First-principles data

In experiments on unstrained Bi2Te3 (R-3m), the volume is 33.95 Å³/atom (diffraction). CHGNet 0.3.0+D3(BJ) (machine-learned potential) predicts that dibismuth tritelluride in #166 (+1% isotropic strain within the (0001) plane) has a V/N of 33.7 A^3/atom.